Calculated properties

When Ni₃PtCo₂Fe₄ (Amm2) is calculated with DFT-PBEsol, the cell volume per atom is 11.2 Å³ per atom.

We ran DFT-PBEsol on La₂AsSb (Fd3̄m) and found that its cell volume per atom is 30.9 Å³ per atom.

We ran DFT-PBEsol on Cr₂LaSiGeC (P4mm) and found that its cell volume per atom is 14.4 Å³ per atom.

When HgZn₃MnZr (R3m) is calculated with DFT-PBEsol, the cell volume per atom is 15.8 Å³ per atom.

We ran DFT-PBEsol on USb₂ (P4/nmm) (under uniaxial strain of +0.5% in the [100] direction) and found that its cell volume per atom is 25.6 Å³ per atom. Experimentally, unstrained USb2 (P4/nmm) has a volume of 26.59 Å³/atom (diffraction).

When Fe₆Mn₅Si (Immm) is calculated with MACE-MPA-0 (machine-learned potential), the cell volume per atom is 11.0 Å³ per atom.

When Ga₈RuU₂ (P4/mmm) (under uniaxial strain of +1.6% in the [001] direction) is calculated with PET-OMat-S (machine-learned potential) (remark: not the ground state), the cell volume per atom is 18.9 Å³ per atom. Experiment gives unstrained Ga8RuU2 (P4/mmm) a volume of 18.53 Å³/atom (diffraction).

We ran DFT-PBEsol on Ti₆Ge₂Pt (P6̄2m) and found that its cell volume per atom is 16.0 Å³ per atom.

When FeCrSr₄O₆ (C2/m) (under uniaxial strain of +1.6% in the [001] direction) is calculated with MACE-MPA-0 (machine-learned potential), the cell volume per atom is 15.7 Å³ per atom.

When BiPtTlO₆ (P312) is calculated with SOGGA, the cell volume per atom is 13.1 Å³ per atom.

We ran DFT-PBEsol on FeMn2Pt3 (P3m1) (remark: not the ground state) and found that its cell volume per atom is 14.0 Å³ per atom.

When VFeIr2 (Pmmm) is calculated with SevenNet-0 (machine-learned potential), the cell volume per atom is 13.6 Å³ per atom.

When MoPt3Cu2 (P4/mmm) is calculated with PET-OMAD-S (machine-learned potential), the cell volume per atom is 13.8 Å³ per atom.

We ran DFT-PBEsol on IrV₂ (Fd3̄m) and found that its cell volume per atom is 12.9 Å³ per atom.

When Al₂NbTi₃N₂ (P3m1) is calculated with MS1, the cell volume per atom is 13.4 Å³ per atom.

When L12-ordered CuAu₃ (ε_biax = +2% in the (110) plane) is calculated with EAM (force field), the cell volume per atom is 15.5 Å³ per atom. As measured, unstrained CuAu3 (Pm-3m) has a volume of 15.76 Å³/atom (diffraction).